Calculated properties

[HSE06] Hf5S2Se6Te2 (P3m1) (remark: doubtful: it includes the strain energy of another functional's geometry): formation energy from the elements = -1.4 eV atom⁻¹
[PBEsol] Ca4Ni (Pm-3m) (remark: without LO-TO splitting): highest phonon wavenumber at q = 0 (without LO–TO splitting) = 208 1/cm
[r2SCAN+D3(BJ)-ATM] Ta5V (P4/mmm), uniaxial strain ε = -1.5% along [110]: cell volume per atom = 17 Å³/atom
[r2SCAN+D3(BJ)] AsTe2 (P21): cell volume per atom = 31 Å³/atom
[PET-OMat-S (machine-learned potential)] Ag3Pd (I4/mmm): cell volume per atom = 17 Å³/atom
[r2SCAN] ordered Al0.5Ga0.5Te (P4/mmm): cell volume per atom = 25 Å³/atom
[r2SCAN] Li2ZnSiTe4 (I-42m): frequency of the lowest Γ-point optical mode (negative values denote imaginary frequencies) = 54.75 1/cm
[PET-OMAD-S+D3(BJ) (machine-learned potential)] BeZnSe2 (Pmc21): lattice thermal conductivity at 300 K, averaged over x, y and z = 19.14 W/m-K, isotropic average of the lattice thermal conductivity tensor at 300 K in the absence of isotopic disorder = 20.92 W/m-K
[r2SCAN+D3(BJ)] Bi2Te5 (C2/m): highest zone-center phonon frequency of the computed cell = 154.7 1/cm
[r2SCAN+D3(BJ)-ATM] Ba2CuO2F (R-3m), +2% biaxial strain in the (0001) plane (remark: without LO-TO splitting): highest phonon wavenumber at q = 0 (without LO–TO splitting) = 639 1/cm
[PET-OMat-S (machine-learned potential)] KCoO2 (P4/nmm), +2% (001) biaxial strain (remark: not the ground state): cell volume per atom = 15 Å³/atom; vs measured: unstrained KCoO2 (P4/nmm): volume 14.36 Å³/atom (diffraction)
[r2SCAN] BaGaAlS4 (P4/nbm): cell volume per atom = 26 Å³/atom